According to r²SCAN, Cs2PdS2 in Immm, #71 has a hole mass (harmonic mean over directions) of 1.237 m_e.

According to mBEEF, Br3Cs2Rb in P-3m1, #164 has a hole mass (harmonic mean over directions) of 1.906 m_e.

According to MVS, NbRhSi in F-43m, #216 has a hole mass (harmonic mean over directions) of 0.415 m_e.

According to SOGGA, zinc diphosphide in I4122, #98 has a hole mass (harmonic mean over directions) of 0.245 m_e. As measured, ZnP2 (P21/c) has a hole mass of 4.27 m_e (along a, exciton reflectivity and transmission spectra).

According to r²SCAN, Cd6S5Se in P3m1, #156 has a hole mass (harmonic mean over directions) of 0.438 m_e.

According to r²SCAN, AlGaMgS3Te in P1, #1 (remark: doubtful) has a hole mass (harmonic mean over directions) of 1.417 m_e.

According to PBEsol+D3(BJ)-ATM, ordered Al0.75In0.25P0.25As0.25Sb0.5 in Amm2, #38 has a hole mass (harmonic mean over directions) of 0.190 m_e, a shear modulus (Hill average) of 31.43 GPa, a Young's modulus (Hill average) of 81.17 GPa, a Poisson's ratio (Hill average) of 0.291 and a Vickers hardness (empirical estimate) of 4.746 GPa.

At the r²SCAN level, K3LuNb2O8 in P-3m1, #164 (remark: doubtful) shows a hole mass (harmonic mean over directions) of 4.406 m_e.

According to rSCAN, Al7N3Sb4 in R3 has a hole mass (harmonic mean over directions) of 0.894 m_e.

At the r2SCAN+rVV10 level, strontium yttrate in Fd-3m, #227 shows a hole mass (harmonic mean over directions) of 1.514 m_e.

At the TASK level, ordered In0.25Ga0.25Al0.5Sb0.5As0.5 in Cm, #8 shows a hole mass (harmonic mean over directions) of 0.164 m_e.

At the GGA-PBEsol level, AsAuBaSr in F-43m, #216 shows a hole mass (harmonic mean over directions) of 0.224 m_e, a shear modulus (Hill average) of 24.63 GPa, a Young's modulus (Hill average) of 62.39 GPa, an elastic constant C11 of 88.68 GPa and an elastic constant C12 of 22.52 GPa.

At the GGA-PBEsol level, LiPbPtY in F-43m, #216 shows a hole mass (harmonic mean over directions) of 0.219 m_e, a shear modulus (Hill average) of 46.96 GPa, a Young's modulus (Hill average) of 120.8 GPa, an elastic constant C11 of 133.0 GPa and an elastic constant C12 of 75.07 GPa.

At the r²SCAN level, Gd3KNa2S6 in C2/m, #12 shows a hole mass (harmonic mean over directions) of 0.542 m_e, a shear modulus (Hill average) of 29.80 GPa, a Young's modulus (Hill average) of 73.55 GPa, a largest spin moment on one atom of 6.998 μB, a Poisson's ratio (Hill average) of 0.234 and a longitudinal speed of sound in a polycrystal of 4.502 km/s.

At the MS-PBEl level, Ca2O6PbZr in R3, #146 (remark: doubtful) shows a hole mass (harmonic mean over directions) of 2.520 m_e.

At the r2SCAN+D3(BJ)-ATM level, BaHIS in P63mc, #186 (remark: doubtful) shows a hole mass (harmonic mean over directions) of 2.680 m_e.

According to HSE, AgK3O2Rb2Te in Pmm2, #25 (remark: doubtful) has a hole mass (harmonic mean over directions) of 1.817 m_e.

At the r²SCAN level, AgCdNaO4Sn in I-4, #82 shows a hole mass (harmonic mean over directions) of 2.896 m_e.

According to r²SCAN, Ba2CaSe3 in P-3m1, #164 has a hole mass (harmonic mean over directions) of 0.546 m_e, a shear modulus (Hill average) of 25.15 GPa, a Young's modulus (Hill average) of 62.98 GPa, an elastic constant C11 of 71.62 GPa and an elastic constant C12 of 23.89 GPa.

According to TASK, TiSHI in R3m has a hole mass (harmonic mean over directions) of 1.111 m_e.

At the GGA-PBEsol level, K3Na3Sb2AsH3 in R3 shows a hole mass (harmonic mean over directions) of 0.728 m_e, a shear modulus (Hill average) of 7.08 GPa, a Young's modulus (Hill average) of 18.44 GPa, a highest zone-centre vibration of the computed cell of 1896 cm⁻¹, an energy of mixing from KNaSbH and KNaAsH in the P3m1 structure of 1.990 meV/atom and a Poisson's ratio (Hill average) of 0.303.

At the v2-sregTM level, BIn3P4 in Amm2, #38 (remark: doubtful: the gap is so narrow that the bands may be inverted) shows a hole mass (harmonic mean over directions) of 0.116 m_e.

At the MS1 level, HfO6SnTi in P312, #149 shows a hole mass (harmonic mean over directions) of 1.278 m_e and an energy of mixing from Ti2SnO6 and Hf2SnO6 in the P-31m structure of 8.803 meV/atom.

At the r2SCAN+D3(BJ)-ATM level, ordered ZrTa2.5Nb0.5O6 in P1, #1 shows a hole mass (harmonic mean over directions) of 2.520 m_e.